Simulation summary

| Crystal | Symmetry | System | Theory | Volume [Å³ per atom] | measured |
|---|---|---|---|---|---|
| AlGe2TaO6 | Fm-3m, cubic | 7.5 GPa | PBEsol | 11 | - |
| fluorite-type AuGa2 | - | - | PBEsol | 19 | volume 18.57 Å³/atom (diffraction) |
| SrHfCu10 | P6/mmm | +0.75% biaxial strain in the (10-10) plane | SevenNet-l3i5 (machine-learned potential) | 15 | - |
| B2 CoAl | - | - | LDA | 11 | - |